{"formula": "HfZrS4", "case": "sheet, +1.6% uniaxial strain along a shortest lattice vector", "xc": "HSE06@PBE", "calculated energy gap [eV]": 2.06}
{"formula": "ReSSe", "sg": "P-6m2, #187", "xc": "PBE+rVV10L", "calculated energy gap [eV]": 0.00, "experiment": "ReSSe (alloy, P-1): optical gap 1.39 eV (exciton peak in optical absorption)"}
{"formula": "lanthanum niobium oxide LaNbO4", "sg": "Cmmm, #65", "xc": "SevenNet-0 (machine-learned potential)", "mean atomic volume [A^3/atom]": 15.3, "experiment": "LaNbO4 (C2/c): volume 13.85 Å³/atom (diffraction)"}
{"formula": "NbSi7C8", "sg": "P3m1", "xc": "SevenNet-0 (machine-learned potential)", "mean atomic volume [A^3/atom]": 10.9}
{"formula": "cobalt iron boride CoFe3B4", "sg": "Pm, #6", "xc": "MACE-MPA-0 (machine-learned potential)", "lowest Γ-point phonon frequency excluding acoustic modes (imaginary reported as negative) [cm-1]": 176.5}
{"formula": "Zn4SSe3", "sg": "Cm", "xc": "MACE-MPA-0 (machine-learned potential)", "mean atomic volume [A^3/atom]": 22.9}
{"formula": "barium zirconium titanium oxide Ba2ZrTiO6", "sg": "P4/mmm, #123", "xc": "DFT-PBE", "calculated direct band gap [eV]": 2.055}
{"formula": "tin hafnium germanide SnHf3Ge4", "sg": "P-43m, #215", "xc": "PBE+rVV10L", "E_f [eV per atom]": 0.39}